Simulation summary

formula; symmetry; case; theory; result; lab value
barium lanthanum titanium oxide (Ba9La2Ti12O36); Cm, no. 8; (11-1) facet; DFT (r2SCAN); surface formation energy 1.04 J/m^2; -
CuAlTeSe; Pmm2; temperature: 300; Boltzmann equation in PET-MAD, on a structure that the potential relaxed and DFT didn't; "proportion of lattice thermal conductivity due to interband phonon tunnelling at 300 K (Boltzmann transport, machine-learned interatomic potential) 0.00 %; 4ph share of the total scattering rate of heat-carrying phonons at 300 K (phonon BTE with an ML potential) 17.0 %; MLIP-BTE mean free path Λ50 at 50% thermal conductivity accumulation at 300 K 102.5 nm; κL along a at 300 K (MLIP, BTE) 10.12 W/(m K); lattice thermal conductivity along the b axis at 300 K from the Boltzmann transport equation with a machine-learning potential 10.59 W/(m K); MLIP-based BTE lattice thermal conductivity along c at 300 K 7.41 W/(m K)"; -
XeF2; I4/mmm, no. 139; -; r2SCAN+rVV10; formation energy -0.70 eV per atom; formation enthalpy -164 kJ/mol, or -0.5666 eV/atom (solid, 298 K)
La6CuCd2 intermetallic; P-62m, no. 189; -; DFT (PBEsol); bulk elastic modulus 41 GPa; -
rhenium rhodium silicide (ReRhSi3); Pbcn, no. 60; -; DFT (PBEsol); computed band gap 0.17 eV; -
Cd2FeNbO6; R3; -; r2SCAN+U; computed direct band gap 2.67 eV; -
barium titanium tantalum oxide (Ba2TiTaO6); Fm-3m, no. 225; -; DFT (PBEsol); "rigidity modulus 108 GPa; E 270 GPa"; -
Zr3TiO4S4; R3, no. 146; -; DFT (r2SCAN); bulk elastic modulus 143 GPa; -
TaMn intermetallic; Pm-3m, no. 221; (210) facet, no spin; DFT (r2SCAN); surface formation energy 3.68 J/m^2; -
gamma′-V2O5; Pnma, no. 62; temperature: 300; r2SCAN+rVV10; "highest principal lattice thermal conductivity (LTC) at 300 K from an r2SCAN phonon BTE calculation 3.55 W/(m K); lattice contribution to the thermal conductivity at 300 K (directional average, single isotope per element, r2SCAN + BTE) 2.36 W/(m K); τ_4ph⁻¹/τ_tot⁻¹ for heat-carrying modes (r2SCAN-BTE, T = 300 K) 21.0 %; Λ50 at 300 K (phonon BTE, r2SCAN) 4.5 nm; κL along a at 300 K (BTE, r2SCAN) 1.64 W/(m K); κL along b at 300 K (r2SCAN, phonon BTE) 3.55 W/(m K)"; V2O5 (Pmmn): thermal conductivity 4.4 W/(m K) (298 K)
GaAlGeSiAs2; P63mc, no. 186; -; hybrid DFT (HSE06); "smallest HSE06 direct gap between the first and second conduction bands near the band edge (up to 5 eV) 0.00 eV; HSE06-calculated limited DOS effective mass of electrons 2.17 m₀"; -
LaBiHf2O7; Cc; -; DFT (r2SCAN); net spin moment 0.00 μB/atom; -
Cs3SrSiS4I; P21/c, no. 14; -; DFT (r2SCAN); "rigidity modulus 7 GPa; E 18 GPa"; -
Cu(BF4)F; P4/n, no. 85; -; r2SCAN+U+rVV10; "ρ 3.82 g cm⁻³; decomposition energy (negative if stable) -37 meV per atom"; -
Ni2RuAl3; P4/mmm; -; DFT (r2SCAN); "rigidity modulus 108 GPa; E 272 GPa"; -
Ni3TeO6; R3, no. 146; -; r2SCANh; computed band gap 3.08 eV; band gap 2.6 eV (single crystal, optical transmittance)
platinum lead antimonide (Pt3Pb2Sb); Cmcm, no. 63; (110) facet; DFT (r2SCAN); surface formation energy 0.78 J/m^2; -
MgB2C2; Cmce, no. 64; -; DFT (r2SCAN); "κL along a at 300 K (BTE, r2SCAN) 29.90 W/(m K); κL along b at 300 K (r2SCAN, phonon BTE) 34.83 W/(m K); lattice thermal conductivity along the c axis at 300 K (BTE, r2SCAN) 10.72 W/(m K); Λ50 at 300 K (phonon BTE, r2SCAN) 19.7 nm; lattice contribution to the thermal conductivity at 300 K (directional average, single isotope per element, r2SCAN + BTE) 28.18 W/(m K); τ_4ph⁻¹/τ_tot⁻¹ for heat-carrying modes (r2SCAN-BTE, T = 300 K) 3.8 %"; -
cobalt titanium oxide (CoTiO3); R3c, no. 161; -; hybrid DFT (HSE06); computed band gap 3.30 eV; CoTiO3 (R-3): band gap 2.25 eV
K2InGaSn4 intermetallic; P212121, no. 19; -; perturbation theory (r2SCAN); ion-clamped dielectric constant passed to AMSET 19.6; -
Hf4NbN5; I4/m; -; DFT (r2SCAN); cell volume per atom 11.4 Å³ per atom; -
PbGeTe2; R3m, no. 160; -; r2SCAN+rVV10; "ρ 7.29 g cm⁻³; decomposition energy (negative if stable) 47 meV per atom; cohesive energy per atom 3.27 eV per atom"; -
CSe2; Cmce, no. 64; -; Boltzmann transport at a constant relaxation time (r2SCAN's bands fitted to HSE06's, with spin-orbit coupling); "conductivity mass for p-type doping of 10²¹ cm⁻³ at 600 K 1.35 m₀; thermoelectric power for 10²¹ holes/cm³ at 600 K assuming a constant relaxation time 104 μV K⁻¹; n-type PF_best/PF_worst at 600 K and the optimal doping for the best axis 6.4; best-to-worst-axis S²σ ratio at 600 K, at the hole concentration that maximizes the best-axis S²σ 2.6; Fermi surface complexity factor at an electron concentration of 10²¹ cm⁻³ and 600 K 1.9; Fermi surface complexity factor at a hole concentration of 10²¹ cm⁻³ and 600 K 1.6"; -
monoclinic WO3; P21/c; -; r2SCAN+U, of the electrons alone, at long wavelengths; "refractive index anisotropy (Δn) 0.271; refr. index 2.290"; size of the birefringence 0.42 (single crystal, 298 K, maximum birefringence, modified Chaulnes method), refractive index 2.5 (single crystal, 298 K, mean of principal indices, modified Chaulnes method)